First-principles data

## Ga2 Li3 (space group R-3m)
PET-MAD-S 1.6 (machine-learned potential) results
cell volume per atom: 15.0 A^3/atom
measured: volume 15.30 Å³/atom (diffraction)

## GaBNP (space group P3m1)
rev-vdW-DF2 results
cell volume per atom: 13.3 A^3/atom

## InGa4As5 (space group R3m)
PET-OMat-S (machine-learned potential) results
bulk modulus: 56 GPa

## As1 I1 Mg2 (space group R3m), at 2 GPa
HSE06@PBE results
calculated Eg^dir: 1.596 eV

## W2HfSi6 (space group C2/m)
PET-OMat-S (machine-learned potential) results
formation energy from the elements: -0.32 eV/atom

## Hf2 O8 Ta1 Ti1 (space group P2), on the lattice of Hf2TiVO8
GGA-PBEsol results
largest atomic spin magnetic moment: 0.514 Bohr magnetons

## Al2 N1 P1 (space group R3m)
GGA-PBEsol results
elastic tensor component C44: 45.55 GPa

## YHf2Zr (space group Pmm2)
GGA-PBEsol results
vt (polycrystal): 2.305 km s⁻¹
Debye temperature from elastic constants: 265.8 K

## Hf2ZrVN4 (space group Cmmm)
GGA-PBEsol results
magnetization M: 0.12 μB/atom

## cubic SnTe
GGA-PBE results
cell volume per atom: 33.5 A^3/atom
measured: volume 31.45 Å³/atom (diffraction)

## HgPbS2 (space group P4/mmm)
PET-MAD-S 1.6 (machine-learned potential) results
lowest zone-centre optic mode frequency (negative when imaginary): 25.29 1/cm

## NaCl-type SrO
GGA-PBEsol results
orientationally averaged electronic relative permittivity εr,∞: 3.886
measured: electronic permittivity 3.2 (rock-salt)

## Ir4GeSi (space group P-6m2)
GGA-PBE results
cell volume per atom: 14.3 A^3/atom

## PbHgSeTe (space group P63mc), +1.6% biaxial strain in the (0001) plane
PBE+D3(BJ) results
remark: without LO-TO splitting
highest Γ-point phonon frequency: 154 1/cm

## ordered W0.5Mo0.5O3 (space group Cmcm), -4.5% biaxial strain in the (001) plane, other dimensions held
GGA-PBEsol results
average nearest-neighbor distance ⟨dNN⟩: 1.780 Å
longest Mo bond length in the first coordination shell: 1.885 Å

## Al1 C4 Sn1 Ta6 (space group P-6m2)
PET-OMAD-S (machine-learned potential) results
bulk modulus: 206 GPa

## Si5 Sn1 (space group P3m1)
SevenNet-l3i5 (machine-learned potential) results
formation energy from the elements: 0.12 eV/atom

## Pb6CdZnSe8 (space group P2/m), -1.5% biaxial strain in the (001) plane
GFN1-xTB (tight binding) results
total energy per atom referenced to zero strain: 2.629 meV per atom
average in-plane stress (σxx + σyy)/2 (tensile > 0): -1.144 GPa

## Cu1 Ge1 In2 O6 (space group P-6m2), +3% biaxial strain in the (11-20) plane
LDA results
strain perpendicular to the (11-20) plane: -3.738 %

## ordered GeSe0.5Te0.5 (space group Cm), +3.6% shear strain between [100] and [010]
GGA-PBEsol results
remark: doubtful: a label or description may not fit the structure that was computed
total energy per atom referenced to zero strain: 2.393 meV per atom
σ_shear: 0.944 GPa

## LiBaF3 (space group Pm-3m), +1.5% shear strain between [110] and [001]
GGA-PBEsol results
average nearest-neighbor distance ⟨dNN⟩: 2.138 Å
shortest bond length from F to its first coordination sphere: 1.977 Å
longest F bond length in the first coordination shell: 1.977 Å

## rock-salt TiN (space group Fm-3m), +1.5% uniaxial strain along [110]
MEAM (force field) results
total energy per atom referenced to zero strain: 2.709 meV per atom
uniaxial normal stress (compression negative): 5.976 GPa

## ordered Mg0.5Cd0.25Zn0.25S (space group Pm), +2.25% biaxial strain in the (010) plane, other dimensions held
GGA-PBEsol results
average nearest-neighbor distance ⟨dNN⟩: 2.428 Å
shortest bond length from Zn to its first coordination sphere: 2.374 Å
longest Zn bond length in the first coordination shell: 2.401 Å

## GaB3N3P (space group Pmm2), at 4 GPa
HSE06@PBE results
calculated VBM–CBM gap: 2.50 eV

## O2 V1 (space group Fm-3m), at 6 GPa
optB88-vdW results
DOS within ~0.2 eV of EF: 0.655 states/eV per atom
mean magnitude of the group velocity on the Fermi surface: 1.440 10⁵ m/s
spin polarization P close to the Fermi level: 100 %
largest atomic spin magnetic moment: 1.095 Bohr magnetons

## Fe6 Ru1 (space group C2/m), -1.5% uniaxial strain along [010]
PET-OMat-S (machine-learned potential) results
total energy per atom referenced to zero strain: 1.684 meV per atom
uniaxial normal stress (compression negative): -2.941 GPa

## Ba3 Cr1 Nb2 O9 (space group P-3m1)
PBE+U results
largest atomic spin magnetic moment: 2.790 Bohr magnetons

## Ge6S3SeTe2 (space group C2/m)
r²SCAN results
density: 5.238 g cm⁻³
average nearest-neighbor distance ⟨dNN⟩: 2.617 Å
length of lattice vector a: 20.97 Å
b lattice parameter: 3.984 Å
c: 6.866 Å
cell angle beta (conventional cell): 106.8 deg

## As2 In3 P1 (space group Imm2)
PET-MAD-S 1.6 (machine-learned potential) results
Debye temperature from elastic constants: 243.2 K

## Co1 Fe1 Pt1 (space group I4mm), on the lattice of FeCoNi
revTPSS results
DOS within ~0.2 eV of EF: 0.981 states/eV per atom
mean magnitude of the group velocity on the Fermi surface: 3.419 10⁵ m/s
spin polarization P close to the Fermi level: -44.27 %
largest atomic spin magnetic moment: 2.524 Bohr magnetons

## Au1 In1 Li4 Sn2 (space group R-3m)
GGA-PBE results
cell volume per atom: 18.4 A^3/atom

## Ru2 Si1 (space group Pnma)
r²SCAN results
longest Ru bond length in the first coordination shell: 2.872 Å